DFT results

Calculations on the (11-20) facet of YNi4ZnSn2 [R-3m] (10.5 Å slab) with PBEsol yield a WF of 4.41 eV.

Calculations on Pb6Sn2Se3Te5 [Amm2] with PBEsol yield a calculated gap between the highest occupied and lowest unoccupied levels of 0.000 eV.

With HSE06, we obtain for the (11-20) surface of KYO2 [P63/mmc] (5.1 Å film) a calculated minimum direct energy gap of 2.726 eV.

With PBEsol, we obtain for Rb4OBr2 [I4/mmm] an atomic volume of 35.6 A^3/atom. Measurements on Rb4OBr2 (I4/mmm) find a volume of 36.52 Å³/atom (diffraction).

With AM05, we obtain for a neutral B-on-Sb antisite in B4PAs2Sb [R3m] (32-atom cell, from the pure elements) (remark: doubtful: it includes the strain energy of another functional's geometry) an E_f of 1.06 eV.

With PBEsol, we obtain for the (100) facet of K3OBr [P4/mbm] (18.2 Å slab) an ionization potential of 1.62 eV.

With PBEsol, we obtain for the (010) facet of Co6Al5Ge [Cmmm] (6.0 Å slab) a net spin moment of 0.00 μ_B/atom.

Calculations on the point defect N(O) (site 3 of 4) in Mg5ZnO6 [Pmmm] (sublattice concentration 1/24) with r²SCAN yield a cell length a of 2.985 angstrom, a b-axis length of 4.200 angstrom, a unit-cell edge length c of 8.948 angstrom, a mean dopant-site bond length (CN = 6) of 2.105 angstrom and a relative variation of the volume per atom of 0.256 %.